Simulation summary

crystal; space group; system; method; result; measured
Ni3Ag; I4/mmm; -; PBEsol; mean atomic volume 11.9 Å3/atom; -
Fe4Pt6CoNi; P4/mmm; -; HSE06; net magnetization 1.53 μ_B/atom; -
monoclinic Ag₇Ni₃; C2/m, No. 12; -; PET-OMat-S (machine-learned potential); lowest Γ-point phonon frequency excluding acoustic modes (imaginary reported as negative) 53.53 cm⁻¹; -
orthorhombic Te₅Zr; Cmcm, No. 63; +2.25% shear strain between [001] and [010]; r2SCAN+D3(BJ); computed energy gap 0.00 eV; unstrained Te5Zr (orthorhombic Cmcm): band gap 0.01 eV (single crystal, 2 K, magneto-optical transmission)
orthorhombic Al₄NiPt₂Ru; Cmmm, No. 65; +2% biaxial strain in the (010) plane; PBEsol; "DOS within ~0.2 eV of E_F 0.455 states/eV per atom; E_strained − E_unstrained 4.213 meV atom⁻¹; mean in-plane stress (negative in compression) 1.708 GPa"; -
monoclinic CuInSSe; C2/m, No. 12; -; PBEsol; DOS within ~0.2 eV of E_F 0.060 states/eV per atom; -
tetragonal HfRu₅Si₄; P4/mmm, No. 123; -; HSE06; heat of formation -0.82 eV atom⁻¹; -
tetragonal Ag₂Si₂Sr; I4/mmm, No. 139; -2% biaxial strain in the (001) plane; r2SCAN; ε_⊥ (normal to the (001) plane) 1.615 %; -
CaTiCl6; R-3m; -; r2SCAN; directional harmonic mean hole mass ⟨1/m_h*⟩⁻¹ 4.675 mₑ; -
6R-S₂Ta; -; +1.2% shear strain between [11-20] and [0001]; LDA; DOS within ~0.2 eV of E_F 0.596 states/eV per atom; -
orthorhombic NO₃Sr₂Ta; Immm, No. 71; at 4 GPa; PBEsol; mean atomic volume 14.2 Å3/atom; -
tetragonal ordered Mg₀.₅Hg₀.₅PbAs₂; I4̄, No. 82; on the lattice of MgHgSn2As4; GAM; "elastic stiffness c44 25.57 GPa; Poisson's ratio from the Hill-averaged bulk and shear moduli 0.322; polycrystalline longitudinal elastic wave velocity v_l 3.291 km s⁻¹; shear sound speed (polycrystalline) 1.686 km s⁻¹; Θ_D (elastic) 180.1 K"; -